DFT results

Task: estimate the vdW-DF-cx result for In₃Lu [Pm3̄m, #221].
Answer: electronic DOS in a window of about ±0.2 eV centered on the Fermi energy 0.422 states/eV per atom

Task: estimate the GFN1-xTB (tight binding) result for cubic diamond (C) (-1.5% uniaxial strain parallel to [110]).
Answer: elastic strain energy 4.809 meV per atom and σ_uniaxial (tensile > 0) -18.64 GPa

Q: What does r²SCAN give for LaFe4P12 [Im-3] (remark: doubtful)?
A: The electronic DOS in a window of about ±0.4 eV centered on the Fermi energy is 0.296 states/eV per atom.

Task: estimate the GGA-PBEsol result for N₂OTiZr₂ [I4/mmm, #139].
Answer: formation energy -2.1 eV per atom

Q: What does HSEsol give for Na₂O [Pn3̄m, #224]?
A: The calculated minimum vertical band gap is 1.804 eV.

Q: What does GGA-PBEsol give for GeSi₃ [Cm, #8] (-2% biaxial strain parallel to (001))?
A: The longest Si–neighbour distance in the first coordination sphere is 2.403 angstrom and the out-of-plane strain normal to (001) is 0.948 %.

Q: What does GGA-PBEsol give for InN₂Sc [Pm, #6] (-1.5% uniaxial strain parallel to [100])?
A: The volume per atom is 12 Å³/atom.

Task: estimate the PBE+D3(BJ) result for In₂SeTe [Cm, #8] (-1.2% biaxial strain parallel to (001)).
Answer: lattice constant a 21.42 angstrom, b-axis lattice constant 4.135 angstrom, c-axis length 8.937 angstrom, ρ 5.678 g cm⁻³, mean nearest-neighbor separation 2.719 angstrom and shortest In–neighbor distance in the first coordination shell 2.660 angstrom

Task: estimate the rev-vdW-DF2 result for SnGe7S2Se6 [Pm].
Answer: lattice constant a 4.355 angstrom, b-axis lattice constant 3.886 angstrom, c-axis length 22.12 angstrom, ρ 5.168 g cm⁻³, mean nearest-neighbor separation 2.553 angstrom and interaxial angle β in the conventional cell 90.60 deg

Q: What does PET-MAD-S 1.6 (machine-learned potential) give for C₂N₂Ti₃V [R3m, #160] (-3% biaxial strain parallel to (0001))?
A: The volume per atom is 9 Å³/atom.

Q: What does r²SCAN give for BaSr2CrO5 [I4/mcm]?
A: The maximum spin magnetic moment on a single atom is 1.800 μB.

Q: What does r²SCAN give for NaLaBiI [P4/mmm] (remark: doubtful: the gap is so narrow that the bands may be inverted)?
A: The electron effective mass is 0.10 m_0.

Task: estimate the WC result for A15 GaNb₃.
Answer: electronic DOS in a window of about ±0.2 eV centered on the Fermi energy 1.563 states/eV per atom

Task: estimate the GGA-PBEsol result for AgCo [R3̄m, #166] (+2.25% uniaxial strain parallel to [0001]).
Answer: electronic DOS in a window of about ±0.2 eV centered on the Fermi energy 1.103 states/eV per atom, ⟨v_F⟩ 3.277 10⁵ m/s, spin polarisation near the Fermi level -73.31 %, maximum spin magnetic moment on a single atom 1.760 μB, elastic strain energy 4.070 meV per atom and σ_uniaxial (tensile > 0) 4.299 GPa

Task: estimate the MACE-MPA-0 (machine-learned potential) result for PbSi₉ [I4̄m2, #119].
Answer: elastic modulus C44 36.35 GPa

Task: estimate the GGA-PBEsol result for CuMg₅O₆ [Cmmm, #65].
Answer: volume per atom 9 Å³/atom

Task: estimate the r²SCAN result for B20 AlPt.
Answer: electronic DOS in a window of about ±0.2 eV centered on the Fermi energy 0.197 states/eV per atom, isotropic shear modulus μ (Hill approximation) 84.12 GPa, Hill Young's modulus E_H 222.1 GPa, elastic modulus C11 324.6 GPa, elastic modulus C12 146.6 GPa and elastic modulus C44 80.99 GPa

Q: What does GGA-PBE give for Mo3N2 [R3m]?
A: The lattice constant a is 2.903 angstrom, the c-axis length is 23.27 angstrom, the ρ is 9.266 g cm⁻³ and the mean nearest-neighbor separation is 2.160 angstrom.

Task: estimate the GGA-PBE result for FeMnTe₂ [P3̄m1, #164] (+1% uniaxial strain parallel to [0001]).
Answer: volume per atom 20 Å³/atom

Task: estimate the RPBE result for B2 CoFe [Pm-3m] (-3% uniaxial strain along [110]).
Answer: net magnetization 2.3 μB per atom
In the lab, unstrained Fe0.5Co0.5 (Pm-3m) shows a saturation moment per atom of 2.42 μB (magnetization).

Task: estimate the r²SCAN result for Hf₂N₅Ti₃ [R3̄m, #166].
Answer: electronic DOS in a window of about ±0.2 eV centered on the Fermi energy 0.403 states/eV per atom

Q: What does r²SCAN give for InGaP2 [Pmn21] (-0.75% biaxial strain in the (001) plane)?
A: The ε_s is 12.

Q: What does GGA-PBE give for Ag₂GaLuO₄ [P1, #1]?
A: The volume per atom is 14 Å³/atom.

Q: What does r²SCAN give for TiMo [R-3m]?
A: The formation energy is 0.2 eV per atom.

Task: estimate the GGA-PBEsol result for Co₇Ta [P4/mmm, #123] (in the MnCo₇ lattice).
Answer: maximum spin magnetic moment on a single atom 1.657 μB

Q: What does GGA-PBE give for S₈SnTi₃ [P4̄m2, #115] (at 10 GPa)?
A: The volume per atom is 18 Å³/atom.

Task: estimate the GGA-PBE result for Pb2HfZrO6 [Fm-3m].
Answer: formation energy -2.4 eV per atom

Q: What does GGA-PBE give for MnS [I4̄m2, #119] ((001) in-plane biaxial strain of -2.25%, no out-of-plane cell relaxation)?
A: The mean nearest-neighbor separation is 2.338 angstrom, the shortest Mn–neighbor distance in the first coordination shell is 2.338 angstrom and the longest Mn–neighbour distance in the first coordination sphere is 2.338 angstrom.

Task: estimate the PET-MAD-S 1.6 (machine-learned potential) result for thortveitite-type In₂O₇Si₂ (-1% biaxial strain parallel to (001)).
Answer: volume per atom 12 Å³/atom
Experiment gives unstrained In2O7Si2 (C2/m) a volume of 11.89 Å³/atom (300 K, diffraction).

Task: estimate the GGA-PBEsol result for Co₄Fe₃Ni₅ [P2/m, #10].
Answer: formation energy 0.0 eV per atom

Task: estimate the r²SCAN+D3(BJ) result for GaO₃Sc [Cm, #8] (remark: doubtful).
Answer: hole eff. mass (directional harmonic avg.) 1.953 m_0

Task: estimate the MACE-MPA-0 (machine-learned potential) result for AuCuO [Cmme] (remark: doubtful: it relaxed to a cell whose proportions differ from the given one's by over 8%).
Answer: highest Γ-point phonon frequency of the simulation cell 545.3 1/cm